BaCu2Sn2 (C2/m) / r2SCAN / V/N 24 A^3/atom
KMoAsO₆ (Ima2), non-spin-polarized / r2SCAN / V/N 14 A^3/atom [experiment: KMoAsO6 (Pnma): volume 13.70 Å³/atom (293 K, diffraction)]
NbS (P-6m2) / r2SCAN / incompressibility 189 GPa / shear modulus μ 106 GPa / elastic modulus (E) 267 GPa
Ba₂TiS₄ (Pnma) / r²SCAN+rVV10 / static dielectric constant ε_0 15
RbNaAl₂Te₄ (I422) / HSE06 / theoretical minimum vertical gap between the valence and conduction bands 2.37 eV
Mg4Hg2In2Te (I4/mmm) / r2SCAN / flat-surface absorptance averaged over the solar spectrum 19 % / localized surface plasmon resonance quality factor −ε_1/ε_2 at 800 nm 0.75 / optical reflectivity at a wavelength of 800 nm 83 % / luminous transmittance in daylight (10 nm film) 22 %
ThCu₂P₂ (P-3m1) / r2SCAN / net magnetic moment μ 0.0 μB/atom
NaTi₂NbS₆ (P-31m) / r²SCAN+rVV10 / V/N 21 A^3/atom
LiCuO₂ (P4₁2₁2) / r²SCAN+rVV10 (remark: without LO-TO splitting) / top zone-centre optical mode 656 cm^-1
tetragonal LaOCl (P4/nmm) / PBE0 / bandgap calculated with the PBE0 hybrid functional 6.44 eV
Cs₃Li₃BiSb (R3m) / r2SCAN / net magnetic moment μ 0.0 μB/atom
t-ZrO₂ / vdW-DF3-opt2 / maximum zone-center phonon frequency without the nonanalytic correction 637 cm^-1 [experiment: highest zone-centre phonon 648 cm⁻¹ (tetragonal, powder, Raman spectroscopy)]
AlOs(CN)₅ (Imm2) / r²SCAN+rVV10 / ΔH_f -0.1 eV atom⁻¹
delafossite AgScO₂ / DD-r²SCANH with spin-orbit coupling / offset of the lowest direct gap above the band gap computed with DD-r²SCANH 0.64 eV
BaSbO₂I (Cmcm) / r²SCAN+rVV10 / density 5.75 g cm⁻³ / energy relative to the most stable decomposition products -63 meV atom⁻¹ / energy of cohesion 4.54 eV atom⁻¹
YNbP (Pnma) / r2SCAN / density 6.14 g cm⁻³ / energy relative to the most stable decomposition products 137 meV atom⁻¹ / energy of cohesion 5.76 eV atom⁻¹ / total DOS at the Fermi energy 0.45 per eV per atom
Sc₂Os₃Al (P6₃/mmc) / PBEsol, Reuss's bound at 300 K / PBEsol Reuss bulk modulus K_R at 300 K 197 GPa
α-NbO₂ (I4₁/a) / r2SCAN / ε_∞ 9.74 / minimum optical vibrational frequency 72 cm^-1 / ω_max(Γ) with LO–TO splitting 777 cm^-1 / largest principal value of Z*(Nb) 7.85 e / highest principal index of refraction 3.13 [experiment: electronic permittivity 7.2 (low-temperature phase (distorted rutile), in the basal plane, 298 K, IR reflectance oscillator fit)]
C14 Laves phase ThTc₂ / r2SCAN / electron velocity at the Fermi level 3.82 10⁵ m/s
CaAgVO₄ (Cmcm) / HSE06 / theoretical band gap 3.6 eV
Ca₂Au₃Sb (Pmm2) / r2SCAN / ΔH_f -0.8 eV atom⁻¹
SrLaCuS3 (Pnma) / r2SCAN / effective mass of electrons 0.99 mₑ
Cs₂CuHCl₆ (I4/mmm), gap: G0W0 / the Bethe-Salpeter equation (on r²SCAN's bands) / BSE-calculated electron–hole binding energy of the lowest-lying spin-singlet exciton 1.411 eV / splitting between the lowest singlet and the lowest bright exciton 787 meV / offset above S_1 of the lowest singlet exciton that is not optically dark 708 meV / E(S_1) − E(T_1) 274.8 meV
TlGeBr₃ (R-3) / PBE / net magnetic moment μ 0.0 μB/atom